Sr3Ca3HfO8 (C2/m), +2% uniaxial strain along [001] / r²SCAN / cell volume per atom 16 Å³ per atom
tetragonal LiScPdGe (No. 93) / LDA / N(E) within ~0.4 eV of EF 0.536 states/eV per atom
tetragonal FeNi9Pd2 (No. 123) / PBEsol / reflectance at 589 nm 71.81 % / 589 nm refractive index 2.232 / extinction coefficient at 589 nm 4.607 / 193 nm refractive index 1.060 / extinction coefficient at 193 nm 1.888
orthorhombic In5AlAs4Sb2 (No. 25) / PET-OMat-S (machine-learned potential) / heat of formation -0.2 eV per atom
trigonal MgCdZn4Se6 (No. 156) / GLLB-SC / harmonic mean of the directional hole effective masses 0.441 m0
V3Ru2 (P4/mmm), +2% biaxial strain in the (110) plane / r²SCAN / unit cell dimension a 2.979 Å / c lattice constant 15.31 Å / density 8.685 g/cc / mean NN distance 2.547 Å / distance from vanadium to the closest atom in its first coordination shell 2.532 Å / maximum first-shell V–neighbour separation r_max 3.086 Å
monoclinic In5GaNAs5 (No. 8) / r²SCAN / cell volume per atom 25 Å³ per atom
C6Br4F8N2O6 (P-1) / rVV10 (remark: doubtful) / harmonic mean of the directional hole effective masses 3.421 m0
trigonal RbKPb2Bi2 (No. 156) / PET-MAD-S 1.6 (machine-learned potential) / elastic constant C44 13.36 GPa / ν (Hill average) 0.264 / longitudinal sound speed in the polycrystalline material 2.203 km/s / vt (polycrystal) 1.248 km/s / elastic Debye temperature θD 119.5 K
wurtzite-derived Mg2PN3, +1.2% biaxial strain in the (100) plane / vdW-DF-C09 / theoretical energy gap 3.6 eV; vs experiment: unstrained Mg2PN3 (Cmc21): band gap 5.0 eV (powder, diffuse reflectance)
trigonal Ti2CoPd2Si4 (No. 164), -0.8% uniaxial strain along [11-20] / LDA / cell volume per atom 15 Å³ per atom
rhombohedral Mg2GdNi9 (No. 166) / TASK / N(E) within ~0.4 eV of EF 0.817 states/eV per atom / maximum spin magnetic moment on a single atom 6.742 Bohr magnetons